First-principles data

PBEsol gives O4 Si1 Ti1 (No. 65) ((001) plane strained biaxially by +2%) a mean atomic volume of 9.4 Å^3/atom. SevenNet-l3i5 (machine-learned potential) predicts that Nb3 Te4 (No. 176) ((0001) plane strained biaxially by +1%) has a mean atomic volume of 26.8 Å^3/atom. Experimentally, unstrained Nb3 Te4 (P63/m) has a volume of 25.69 Å³/atom (diffraction).